DFT results

formula; space group; system; method; result; lab value
fcc Ca; Fm-3m; +3% uniaxial strain along [111]; LDA; "density of electronic states g(E) within roughly 0.2 eV on either side of the Fermi level 1.179 states/eV per atom; mean magnitude of the group velocity on the Fermi surface 3.152 10⁵ m/s; free-carrier plasma energy averaged over all directions 3.069 eV; intraband plasma energy for polarisation parallel to the basal plane 2.859 eV; c-axis unscreened plasma energy 3.451 eV; (ρλ)_avg over directions 14.66 10⁻¹⁶ Ω m²"; -
Pt3Rh; P63/mmc; -; AM05; density of electronic states g(E) within roughly 0.2 eV on either side of the Fermi level 1.955 states/eV per atom; -
rhombohedral GaPdSrBa; R3m, rhombohedral; -; r²SCAN; "density of electronic states g(E) within roughly 0.2 eV on either side of the Fermi level 1.010 states/eV per atom; mean magnitude of the group velocity on the Fermi surface 3.141 10⁵ m/s; free-carrier plasma energy averaged over all directions 3.301 eV; intraband plasma energy for polarisation parallel to the basal plane 3.670 eV; (ρλ)_avg over directions 17.66 10⁻¹⁶ Ω m²; bulk resistivity × MFP, basal plane 15.16 10⁻¹⁶ Ω m²"; -
BaRhGa3; I4mm; -; HSE06; density of electronic states g(E) within roughly 0.2 eV on either side of the Fermi level 0.506 states/eV per atom; -
SrCu4P2; R-3m; -; HSE06; density of electronic states g(E) within roughly 0.2 eV on either side of the Fermi level 0.106 states/eV per atom; -
TiP-type ZrAs; -; external pressure of 10 GPa; HSE06; density of electronic states g(E) within roughly 0.2 eV on either side of the Fermi level 0.218 states/eV per atom; -
CuAgGaBO4; I-4; -; r²SCAN+D4; density of electronic states g(E) within roughly 0.2 eV on either side of the Fermi level 0.458 states/eV per atom; -
cubic Au2Sr; Fd-3m, cubic; lattice fixed to that of SrPd2; optB86b-vdW; density of electronic states g(E) within roughly 0.2 eV on either side of the Fermi level 0.581 states/eV per atom; -
hexagonal MoAs; P-6m2, hexagonal; -; rMS-RPBEl; "density of electronic states g(E) within roughly 0.2 eV on either side of the Fermi level 0.419 states/eV per atom; mean magnitude of the group velocity on the Fermi surface 5.814 10⁵ m/s; free-carrier plasma energy averaged over all directions 5.065 eV; intraband plasma energy for polarisation parallel to the basal plane 4.803 eV; c-axis unscreened plasma energy 5.551 eV; (ρλ)_avg over directions 12.58 10⁻¹⁶ Ω m²"; -
Ti; P6/mmm; -1.5% uniaxial strain along [0001]; SCAN; "density of electronic states g(E) within roughly 0.2 eV on either side of the Fermi level 0.847 states/eV per atom; mean magnitude of the group velocity on the Fermi surface 2.187 10⁵ m/s; strain energy 3.607 meV per atom; uniaxial stress (+ tensile, − compressive) -3.867 GPa"; -
cubic FeCrTa2; Fm-3m, cubic; -; LDA; "density of electronic states g(E) within roughly 0.2 eV on either side of the Fermi level 0.544 states/eV per atom; mean magnitude of the group velocity on the Fermi surface 3.093 10⁵ m/s"; -
L10 PtFe; P4/mmm, tetragonal; -; PBEsol+SOC; "density of electronic states g(E) within roughly 0.2 eV on either side of the Fermi level 0.663 states/eV per atom; highest spin moment of any atom 2.812 μB; maximum absolute local orbital moment 0.062 μB"; ordered moment 2.8 μB (for Fe, by neutron diffraction, on a bulk sample)
hexagonal Au2ScHgSi2; P-6m2, hexagonal; -; HSE06; density of electronic states g(E) within roughly 0.2 eV on either side of the Fermi level 0.260 states/eV per atom; -
orthorhombic RuV3; Immm, orthorhombic; lattice fixed to that of Nb3Ru; HSE06; "density of electronic states g(E) within roughly 0.2 eV on either side of the Fermi level 0.601 states/eV per atom; mean magnitude of the group velocity on the Fermi surface 3.975 10⁵ m/s"; -
hexagonal VNbTaN3; P-6, hexagonal; -; PBEsol; "density of electronic states g(E) within roughly 0.2 eV on either side of the Fermi level 0.246 states/eV per atom; VRH shear modulus G 174.6 GPa; modulus of elasticity (Hill average) 439.8 GPa; second-order elastic constant C11 516.8 GPa; second-order elastic constant C12 222.5 GPa; second-order elastic constant C13 150.4 GPa"; -
hexagonal MoN; P63/mmc, hexagonal; external pressure of 4.5 GPa; PBEsol; density of electronic states g(E) within roughly 0.2 eV on either side of the Fermi level 0.373 states/eV per atom; -